Simulation summary

Q: What does HSE06@PBE give for orthorhombic silicon diselenide (+1.5% isotropic strain within the (100) plane)?
A: The computed smallest direct gap is 2.955 eV.

Q: What does DFT-PBE give for TaNbN [Cm] (+1.6% isotropic strain within the (001) plane)?
A: The volume is 13.8 Å³ per atom.

Q: What does DFT-r2SCAN give for Ge8S3Se5 [C2/m]?
A: The energy of formation is -0.13 eV per atom.

Task: estimate the rev-vdW-DF2 result for hexagonal boron nitride (-2.4% uniaxial deformation along [11-20]) (remark: doubtful).
Answer: hole mass (harmonic mean over directions) 0.945 m_e

Q: What does DFT-PBE give for Pd11Ni2Ga3Al2 [C2/m]?
A: The volume is 14.5 Å³ per atom.

Q: What does DFT-PBE give for InGa2AlS6 [R3]?
A: The mean electron mass is 0.09 electron masses.

Task: estimate the DFT-PBE result for Cs2PtC2 [P-3m1] (-0.75% isotropic strain within the (10-10) plane).
Answer: volume 29.7 Å³ per atom
Experimentally, unstrained Cs2PtC2 (P-3m1) has a volume of 28.71 Å³/atom (diffraction).

Task: estimate the PBE+D3(BJ) result for Sn4Se5S3 [Cm] (+1.5% uniaxial deformation along [001]) (remark: doubtful).
Answer: mean electron mass 0.44 electron masses

Task: estimate the DFT-r2SCAN result for In2Al8P5Sb5 [Cm] (+4.5% uniaxial deformation along [010]).
Answer: longest distance from In to its first shell of neighbours 2.801 Å and mean transverse strain -1.159 %

Task: estimate the DFT-PBEsol result for Ga3AlP3As [Cm] (+1.5% biaxial strain in the (010) plane).
Answer: volume 21.2 Å³ per atom

Task: estimate the DFT-r2SCAN result for CoNiGeSi [Pmm2] (-1% biaxial strain in the (100) plane).
Answer: mean Fermi velocity 3.212 10⁵ m/s, energy relative to the unstrained cell 1.353 meV/atom and mean in-plane stress, positive in tension -1.592 GPa

Q: What does DFT-PBEsol give for Ge3SiO8 [R-3] (-1.2% isotropic strain within the (0001) plane)?
A: The volume is 8.2 Å³ per atom.

Task: estimate the DFT-PBEsol result for wurtzite aluminium phosphide [P6_3mc].
Answer: bulk modulus 87 GPa
In experiments on AlP (F-43m), the bulk modulus is 95 GPa.

Q: What does DFT-PBE give for Tb3Ni13B2 [P6/mmm]?
A: The lattice constant a is 4.942 Å and the lattice constant c is 10.89 Å.
Experimentally, it has a = 4.954, c = 10.887 Å (diffraction).

Q: What does DFT-PBEsol give for K2SnGeCl6 [P4/mmm] (at 4 GPa)?
A: The lattice constant a is 5.133 Å, the lattice constant c is 10.25 Å, the density is 2.965 g/cm³, the mean distance to the nearest neighbour is 2.730 Å, the shortest distance from Cl to its first shell of neighbours is 2.477 Å and the longest distance from Cl to its first shell of neighbours is 2.648 Å.

Q: What does DFT-r2SCAN give for TiVFe2 [P4/mmm] (+2% isotropic strain within the (001) plane) (remark: doubtful)?
A: The density of states within about 0.2 eV of the Fermi level is 0.614 states/eV per atom, the mean Fermi velocity is 3.750 10⁵ m/s, the spin polarisation near the Fermi level is 36.31 % and the largest spin moment on one atom is 1.593 μB.

Q: What does EAM (force field) give for Fe2Co2PtNi3 [Pmm2] (remark: without LO-TO splitting)?
A: The top optical phonon is 300 cm⁻¹.

Q: What does DFT-PBEsol give for LaInN2 [P4/mmm] (at 12 GPa) (remark: doubtful)?
A: The mean Fermi velocity is 3.298 10⁵ m/s.

Task: estimate the DFT-r2SCAN result for Cs4BiTaCl12 [R-3m] (remark: doubtful: it includes the strain energy of another functional's geometry).
Answer: energy of formation -1.87 eV per atom

Task: estimate the DFT-PBEsol result for Ba2TiSnO6 [Fm-3m] (-0.8% isotropic strain within the (001) plane).
Answer: density 6.800 g/cm³, mean distance to the nearest neighbour 2.148 Å, shortest distance from Ti to its first shell of neighbours 1.955 Å, longest distance from Ti to its first shell of neighbours 1.983 Å and strain normal to the (001) plane 0.551 %

Task: estimate the PET-MAD-S 1.6 (machine-learned potential) result for CdHgTe2 [P-4m2] (+2% uniaxial strain along [100], other dimensions held).
Answer: lowest optical phonon at the zone centre (negative if imaginary) 21.15 cm⁻¹

Q: What does DFT-PBE give for GeSe (germanium monoselenide) [Fm-3m] (using the SnSe cell parameters)?
A: The bulk modulus is 22 GPa.
Measurements on unstrained GeSe (Pnma) find a bulk modulus of 37.9 GPa.

Q: What does PET-OMat-S (machine-learned potential) give for Sn3ReS6Se2 [P3m1] (remark: doubtful: it includes the strain energy of another functional's geometry)?
A: The energy of formation is -0.07 eV per atom.

Q: What does DFT-PBEsol give for Pt3Ag [Cmmm]?
A: The lattice constant a is 5.561 Å, the lattice constant b is 7.991 Å, the lattice constant c is 2.748 Å, the density is 18.85 g/cm³ and the mean distance to the nearest neighbour is 2.748 Å.